First-principles data

Calculations on Rh6SnSb in Fm-3m with HSE06 yield a theoretical E_gap of 0.00 eV.
Calculations on Mn3Pt in P4mm with LDA (remark: not the ground state) yield a theoretical E_gap of 0.00 eV. When Mn3Pt (cubic L1_2, Pm-3m) is measured, the band gap is 0 eV (metallic, no gap).
With TPSSh, we obtain for aluminum telluride in No. 9 (at 2 GPa) a theoretical E_gap of 1.99 eV. As measured, Al2Te3 (phase not stated) at ambient pressure has a band gap of 2.5 eV.
With r2SCAN+rVV10+SOC, we obtain for Ta2NbRu6Pt3 in No. 12 (at 8 GPa) a theoretical E_gap of 0.00 eV.
With evGW0@PBEsol, we obtain for SrYF5 in P-1 a theoretical E_gap of 9.72 eV.
With HSE06+D3(BJ), we obtain for SnWMoS6 in No. 8 (uniaxial strain ε = +2% along [010]) a theoretical E_gap of 0.95 eV.
With TASK, we obtain for MgHgO2 in R-3m a theoretical E_gap of 2.78 eV.
With HSE06, we obtain for Mn3PtAs in No. 115 a theoretical E_gap of 0.00 eV.
Calculations on PbCd2SeTe2 in No. 8 (uniaxial strain ε = +1.5% along [010]) with HSEsol yield a theoretical E_gap of 1.81 eV.
With HSE06, we obtain for ZrRhP in No. 216 a theoretical E_gap of 1.88 eV.
Calculations on SrZrSi2O7 in No. 5 (ε_biax = +2% in the (001) plane) with HSE06 yield a theoretical E_gap of 6.30 eV.
Calculations on InGa2Al3P6 in Pmm2 with HSE06 yield a theoretical E_gap of 2.03 eV.
With HSE06, we obtain for TiMnCoSn in F-43m a theoretical E_gap of 0.98 eV.
Calculations on KMnTe2 in No. 119 with PBEsol yield a theoretical E_gap of 0.00 eV.
Calculations on ZrTa2Rh9 in P-3m1 (-1% uniaxial strain along [11-20]) with LDA yield a theoretical E_gap of 0.00 eV.
With HSE06, we obtain for K2BaTa2O7 in No. 139 (at 8 GPa) a theoretical E_gap of 3.65 eV.
Calculations on CdZr2N in No. 166 (in the MgZr2N lattice) with LDA yield a theoretical E_gap of 0.00 eV.
With PBEsol+D3(BJ), we obtain for Mg3ZnSe4 in P-43m a theoretical E_gap of 2.05 eV.
Calculations on 2H-niobium disulfide in No. 194 ([11-20] axis strained by +3%, remaining dimensions unchanged) with rVV10 yield a theoretical E_gap of 0.00 eV. As measured, unstrained NbS2 (2H, P63/mmc) has a band gap of 0 eV (a metal, no gap).
Calculations on In4Al2NAs5 in No. 6 (in the In4Al2NP5 lattice) with rev-vdW-DF2 yield a theoretical E_gap of 0.00 eV.
Calculations on BiTeF in No. 186 (ε_biax = -1% in the (0001) plane) with HSE06 yield a theoretical E_gap of 2.22 eV.
With r2SCAN-L, we obtain for ZrSn2Se4Te2 in No. 156 (+1.5% equibiaxial strain in (0001), other strain components zero) a theoretical E_gap of 0.00 eV.
With PBEsol+D3(BJ), we obtain for cubic spinel cadmium indate (+2% equibiaxial strain in (110), other strain components zero) a theoretical E_gap of 0.77 eV.
Calculations on LuAl2Si2 in No. 164 (ε_biax = -0.8% in the (0001) plane) with HSE06 yield a theoretical E_gap of 0.00 eV.